DFT results

Task: estimate the DFT-r2SCAN result for Sc4RuIr3 (space group I4/mmm).
Answer: cell parameter a 4.529 Å, lattice parameter c 12.83 Å, mass density 10.82 g/cm^3 and mean nearest-neighbour distance 2.770 Å

Q: What does DFT-r2SCAN give for lithium hydride (space group R3m) (biaxially strained by -4.5% in the (0001) plane)?
A: The cell parameter a is 2.662 Å, the lattice parameter c is 14.50 Å, the mass density is 0.890 g/cm^3, the mean nearest-neighbour distance is 1.937 Å, the minimum first-shell coordination distance d_min of Li is 1.928 Å and the maximum first-shell Li–neighbour separation r_max is 2.000 Å.
Experiment gives unstrained LiH (Fm-3m) a density of 0.78 g/cm³ (288 to 293 K).

Task: estimate the DFT-r2SCAN result for Fe2Co2PtNi (space group P4/mmm).
Answer: cell parameter a 2.857 Å, lattice parameter c 8.874 Å, mass density 11.08 g/cm^3 and mean nearest-neighbour distance 2.452 Å

Task: estimate the DFT-r2SCAN result for chalcopyrite copper aluminium diselenide.
Answer: cell parameter a 5.595 Å, lattice parameter c 11.04 Å, mass density 4.773 g/cm^3, mean nearest-neighbour distance 2.408 Å, minimum first-shell coordination distance d_min of Cu 2.421 Å and maximum first-shell Cu–neighbour separation r_max 2.421 Å
Experimentally, it has a = 5.602, c = 10.944 Å and a density of 4.7 g/cm³ (chalcopyrite).

Task: estimate the DFT-r2SCAN result for Na4AuIBrCl (space group P2/m) (-1.6% [001] uniaxial strain).
Answer: cell parameter a 7.320 Å, lattice parameter b 4.247 Å, lattice parameter c 7.336 Å, mass density 4.096 g/cm^3, mean nearest-neighbour distance 2.926 Å and minimum first-shell coordination distance d_min of Au 3.019 Å

Task: estimate the DFT-r2SCAN result for NaMgAsO4 (space group I-4).
Answer: cell parameter a 5.243 Å, lattice parameter c 7.700 Å, mass density 2.922 g/cm^3, mean nearest-neighbour distance 1.820 Å, minimum first-shell coordination distance d_min of Na 2.348 Å and maximum first-shell Na–neighbour separation r_max 2.348 Å

Task: estimate the DFT-r2SCAN result for wurtzite aluminium arsenide (space group P6_3mc) (pressurized to 4 GPa).
Answer: cell parameter a 3.941 Å, lattice parameter c 6.486 Å, mass density 3.879 g/cm^3, mean nearest-neighbour distance 2.418 Å, minimum first-shell coordination distance d_min of As 2.418 Å and maximum first-shell As–neighbour separation r_max 2.426 Å
When AlAs (cubic, F-43m) at ambient pressure is measured, the density is 3.731 g/cm³ (single crystal).

Task: estimate the DFT-r2SCAN result for CsRbCaCl4 (space group I4mm) (biaxially strained by -2.4% in the (001) plane).
Answer: cell parameter a 5.224 Å, lattice parameter c 17.15 Å, mass density 2.841 g/cm^3, mean nearest-neighbour distance 2.864 Å, minimum first-shell coordination distance d_min of Rb 3.352 Å and maximum first-shell Rb–neighbour separation r_max 3.704 Å

Task: estimate the DFT-r2SCAN result for Na6OTe2 (space group P-3m1).
Answer: cell parameter a 6.813 Å, lattice parameter c 5.200 Å, mass density 3.251 g/cm^3 and mean nearest-neighbour distance 2.488 Å

Task: estimate the DFT-r2SCAN result for GaAl3N3As (space group Cm) (pressurized to 2 GPa).
Answer: cell parameter a 12.26 Å, lattice parameter b 3.315 Å, lattice parameter c 5.784 Å, mass density 4.232 g/cm^3, mean nearest-neighbour distance 1.965 Å and minimum first-shell coordination distance d_min of N 1.886 Å

Task: estimate the DFT-r2SCAN result for NaBeP (space group P6_3/mmc).
Answer: cell parameter a 3.678 Å, lattice parameter c 8.736 Å, mass density 2.043 g/cm^3, mean nearest-neighbour distance 2.431 Å and average nearest-neighbor distance around P (CN = 3) 2.123 Å

Task: estimate the DFT-r2SCAN result for BaCu4As2 (space group Cmmm) (pressurized to 5 GPa).
Answer: cell parameter a 4.020 Å, lattice parameter b 14.90 Å, lattice parameter c 4.051 Å, mass density 7.408 g/cm^3, mean nearest-neighbour distance 2.509 Å and minimum first-shell coordination distance d_min of Cu 2.367 Å

Task: estimate the DFT-r2SCAN result for Ti3FeRh2 (space group P4/mmm).
Answer: cell parameter a 2.939 Å, lattice parameter c 9.759 Å, mass density 7.981 g/cm^3, mean nearest-neighbour distance 2.612 Å and average nearest-neighbor distance around Fe (CN = 8) 2.555 Å

Task: estimate the DFT-r2SCAN result for GaAl2Sb3 (space group P3m1) (pressurized to 4 GPa).
Answer: cell parameter a 4.272 Å, lattice parameter c 10.46 Å, mass density 4.914 g/cm^3, mean nearest-neighbour distance 2.611 Å, minimum first-shell coordination distance d_min of Al 2.615 Å and maximum first-shell Al–neighbour separation r_max 2.624 Å

Q: What does DFT-r2SCAN give for body-centered cubic molybdenum?
A: The cell parameter a is 3.155 Å, the mass density is 10.14 g/cm^3, the mean nearest-neighbour distance is 2.732 Å and the average nearest-neighbor distance around Mo (CN = 8) is 2.732 Å.
As measured, Mo (Im-3m) has a = 3.147 Å (powder, 298 K, X-ray diffraction) and a density of 10.22 g/cm³ (bcc, 293 K).

Task: estimate the DFT-PBEsol result for La4Cu3Ge (space group Pmm2) (+2.4% biaxial strain in the (001) plane).
Answer: cell parameter a 4.248 Å, lattice parameter b 4.394 Å, lattice parameter c 10.40 Å, mass density 7.002 g/cm^3, mean nearest-neighbour distance 2.769 Å and minimum first-shell coordination distance d_min of La 2.958 Å

Task: estimate the DFT-r2SCAN result for CoPt3Al4 (space group R3) (pressurized to 1.5 GPa).
Answer: cell parameter a 6.801 Å, lattice parameter c 8.278 Å, mass density 11.30 g/cm^3, mean nearest-neighbour distance 2.484 Å, minimum first-shell coordination distance d_min of Pt 2.498 Å and maximum first-shell Pt–neighbour separation r_max 2.986 Å

Task: estimate the DFT-r2SCAN result for CdInGaSe2Te2 (space group C2) (pressurized to 4 GPa).
Answer: cell parameter a 8.305 Å, lattice parameter b 11.11 Å, lattice parameter c 5.950 Å, mass density 5.925 g/cm^3, mean nearest-neighbour distance 2.514 Å and minimum first-shell coordination distance d_min of In 2.579 Å

Q: What does DFT-r2SCAN give for MgAgSb (space group F-43m)?
A: The cell parameter a is 6.506 Å, the mass density is 6.126 g/cm^3, the mean nearest-neighbour distance is 2.817 Å and the average nearest-neighbor distance around Ag (CN = 8) is 2.817 Å.

Q: What does rVV10 give for CaGe3S4 (space group Pm) (biaxially strained by +2.4% in the (010) plane)?
A: The cell parameter a is 4.179 Å, the lattice parameter b is 3.838 Å, the lattice parameter c is 11.60 Å, the mass density is 3.450 g/cm^3, the mean nearest-neighbour distance is 2.575 Å and the minimum first-shell coordination distance d_min of Ge is 2.527 Å.

Task: estimate the DFT-r2SCAN result for cobalt monosilicide (space group Pnma) (-0.5% [010] uniaxial strain).
Answer: cell parameter a 5.257 Å, lattice parameter b 2.878 Å, lattice parameter c 5.988 Å, mass density 6.380 g/cm^3, mean nearest-neighbour distance 2.265 Å and minimum first-shell coordination distance d_min of Co 2.265 Å
In the lab, unstrained CoSi (FeSi type, P213) shows a density of 6.506 g/cm³.

Q: What does DFT-r2SCAN give for ZrIr2Zn (space group P4/mmm) (biaxially strained by -0.75% in the (110) plane)?
A: The cell parameter a is 4.168 Å, the lattice parameter c is 3.538 Å, the mass density is 14.62 g/cm^3, the mean nearest-neighbour distance is 2.734 Å, the minimum first-shell coordination distance d_min of Zr is 2.734 Å and the maximum first-shell Zr–neighbour separation r_max is 2.967 Å.

Q: What does DFT-r2SCAN give for Mg2Zn3CdSe4Te2 (space group P1)?
A: The cell parameter a is 7.320 Å, the lattice parameter b is 7.322 Å, the lattice parameter c is 7.345 Å, the mass density is 4.778 g/cm^3 and the mean nearest-neighbour distance is 2.526 Å.

Task: estimate the DFT-r2SCAN result for ilmenite-type NaNbO3 (space group R-3).
Answer: cell parameter a 5.342 Å, lattice parameter c 15.54 Å, mass density 4.251 g/cm^3, mean nearest-neighbour distance 1.983 Å, minimum first-shell coordination distance d_min of O 1.890 Å and maximum first-shell O–neighbour separation r_max 1.890 Å
Experimentally, NaNbO3 (R-3) has a = 5.335, c = 15.611 Å (powder, Powder X-ray Rietveld refinement). Experimentally, NaNbO3 (orthorhombic, Pbcm) has a density of 4.55 g/cm³.